Within PBEsol, SnTiMg4O8 (P-1) (-1.5% biaxial strain in the (001) plane) is found to have an E_strained − E_unstrained of 4.782 meV atom⁻¹ and a mean biaxial stress (tension positive) of -3.995 GPa.
Within AM05, RePd6Au2 (C2/m) (+1% biaxial strain in the (010) plane, other dimensions held) is found to have an electronic density of states near the Fermi level (within about 0.2 eV) of 1.154 states/eV per atom.
InPS2Se2 (P1) was studied in rev-vdW-DF2, where its electron effective mass m* equals 0.25 mₑ.
Within DD-RSH-CAM, PdCs2H6 (Fm-3m) is found to have a calculated energy gap of 6.1 eV.
Cu3AgMo2Ti2 (P4mm) was studied in LDA, where its calculated energy gap equals 0.0 eV.
Cu2CoI4 (Fmm2) was studied in r²SCAN, where its a equals 8.556 Å, its unit cell dimension b equals 8.559 Å, its lattice constant c equals 11.79 Å, its crystallographic density Dx equals 5.338 g/cm3 and its average nearest-neighbor distance equals 2.594 Å.
NiCoGe2 (P21/m) was studied in LDA, where its electronic density of states near the Fermi level (within about 0.2 eV) equals 0.531 states/eV per atom.
Within MGGAC, rocksalt magnesium selenide (Fm-3m) (at 2 GPa) is found to have a calculated energy gap of 3.2 eV. Experimentally, MgSe (zinc blende, F-43m) at ambient pressure has a band gap of 4.05 eV (300 K).
Sc4Sb2PSe (P4/mmm) was studied in r²SCAN, where its electronic density of states near the Fermi level (within about 0.2 eV) equals 0.264 states/eV per atom.
Within HSE06, Mg5CaAs4 (P-3m1) (+1% biaxial strain in the (0001) plane) is found to have an a of 4.347 Å, a lattice constant c of 13.75 Å, a crystallographic density Dx of 3.404 g/cm3, an average nearest-neighbor distance of 2.714 Å, a smallest first-neighbour distance of calcium of 3.082 Å and a maximum first-shell bond length around calcium of 3.082 Å.
Mg2GeTe4 (I-42m) was studied in r²SCAN, where its bulk elastic modulus equals 24 GPa.
Heusler Ni2MnSb (Fm-3m) was studied in PBEsol, where its net spin moment equals 1.0 Bohr magnetons per atom. Experiment gives it a saturation moment per atom of 0.8175 μB (low-temperature magnetization).
Within BEEF-vdW, ZnCoSr2O2S2 (P3m1) is found to have a threshold energy for strong absorption (10 per micrometer) of 2.854 eV, a reflectivity R(λ = 589 nm) of 14.60 %, a 589 nm refractive index of 2.226, an extinction coefficient k at 589 nm of 0.140, a 193 nm refractive index of 2.304 and an extinction coefficient k at 193 nm of 1.241.
Within MS1, Zr2HfGe2 (P3m1) is found to have a calculated energy gap of 0.0 eV.
USb (Pm-3m) was studied in HSE03, where its electronic density of states near the Fermi level (within about 0.2 eV) equals 0.665 states/eV per atom, its spin polarization ratio near the Fermi energy equals 70.91 % and its largest local spin magnetic moment μ_spin equals 2.681 μB. In the lab, USb (Fm-3m) shows an ordered moment of 2.82 μB (for U, antiferromagnetic).
double perovskite BiNaCs2Br6 was studied in r²SCAN, where its volume equals 38 Å³ per atom.
Within PBEsol, Ga3CuLa (I4mm) (+1% uniaxial strain along [110]) (remark: doubtful) is found to have a uniaxial normal stress (compression negative) of 1.273 GPa.
Al7Ti (Fm-3m) was studied in EAM (force field), where its bulk elastic modulus equals 102 GPa.
Within r²SCAN, trinickel silicide (Fm-3m) is found to have a volume of 10 Å³ per atom.
ordered Sn0.5Ge0.5C2 (Cm) was studied in MS1, where its electronic density of states near the Fermi level (within about 0.2 eV) equals 0.173 states/eV per atom.
cesium uranate (I4/mmm) (+2.25% biaxial strain in the (001) plane) was studied in r²SCAN+D3(BJ) (remark: without LO-TO splitting), where its top zone-centre optical mode equals 691 cm^-1.
Within PET-OMat-S (machine-learned potential), CoSr2PO6 (Fm-3m) is found to have a volume of 11 Å³ per atom.
Hf2PtS2Se4 (Cm) (+2% uniaxial strain along [001], other dimensions held) was studied in rev-vdW-DF2, where its electron effective mass m* equals 1.41 mₑ.
AlMg3Ba4 (P4/mmm) was studied in PET-OMAD-S (machine-learned potential), where its bulk elastic modulus equals 18 GPa.